Formula, Symmetry, Case, Functional, Remark, Result, experiment
Ru6CoIr, Pm-3, -, GAM, -, density of states within about 0.2 eV of the Fermi energy 1.359 states/eV per atom; spin polarization ratio near the Fermi energy -15.27 %; highest spin magnetic moment among all atomic sites 1.813 Bohr magnetons, -
BaSrCaPbSe4, P-1, P-1 atomic arrangement, DFT (PBEsol), doubtful: it relaxed to a cell whose proportions differ from the given one's by over 8%, m_e* 0.43 m₀, -
AlB2-type TiB2, P6/mmm, "ε_[11-20] = +1.2%, uniaxial", r2SCAN meta-GGA, -, density of states within about 0.2 eV of the Fermi energy 0.130 states/eV per atom; total energy per atom referenced to zero strain 2.445 meV per atom; longitudinal stress in uniaxial tension (+) or compression (−) 7.623 GPa, -
Ni3In, P63/mmc, P = 12 GPa, r2SCAN meta-GGA, -, atomic volume 11.9 A^3/atom, -
TaNi2Mo8, C2/m, -, DFT (PBEsol), -, atomic volume 14.7 A^3/atom, -
Rb2K2AuBr2Cl, P2/m, -, HSE06 hybrid DFT, -, enthalpy of formation -1.52 eV atom⁻¹, -
ScNi2Si3, I4/mmm, "ε_[100] = +1%, uniaxial", PET-MAD-S 1.6 (machine-learned potential), -, total energy per atom referenced to zero strain 0.778 meV per atom; longitudinal stress in uniaxial tension (+) or compression (−) 1.790 GPa, -
defect zinc-blende Si3P4, -, -, PET-OMat-S (machine-learned potential), -, enthalpy of formation -0.12 eV atom⁻¹, -
Cs2KTiF6, Fm-3m, -, optB86b-vdW+SOC, -, theoretical bandgap energy 0.00 eV, -
SnCl2F, I4/mmm, -, HSE06 hybrid DFT, -, theoretical lowest direct band-gap energy E_dir 3.224 eV, -
Ca2MgPt4Ge3, P-4m2, -3% biaxial strain parallel to (110), PET-OMat-S (machine-learned potential), -, total energy per atom referenced to zero strain 4.774 meV per atom; average of the two in-plane principal stresses (tension taken as positive) -1.686 GPa, -
LiCN, Pnma, -, HSE06 hybrid DFT, doubtful, orientationally averaged effective hole mass (harmonic average) 4.532 m₀, -
AgCu, P4/mmm, -2.25% uniaxial strain along [110], DFT-LDA, -, theoretical bandgap energy 0.00 eV, -
SrPd2GaAl, I-4m2, -, OFR2, -, enthalpy of formation -0.69 eV atom⁻¹, -
TiIrGe, P-62m, -, DFT (PBEsol), -, isotropic aggregate V_S 2.812 km s⁻¹; elastic-constant Debye temperature T_D 379.8 K, "TiIrGe (Pnma): Debye temperature = 399 K (polycrystal, calorimetric, T^3 term of low-temperature specific heat)"
Ni2PtAl3, Cmmm, same cell size and shape as Ru2PtAl3, r2SCAN+rVV10, -, density of states within about 0.2 eV of the Fermi energy 0.402 states/eV per atom, -